Benchmark for C8H7BrO2 (P21)

### Volume
| source | value | notes |
|---|---|---|
| r2SCAN+rVV10 | 10.23 Å³/atom | calculated |
| expt. | 11.03 Å³/atom | 298 K, diffraction |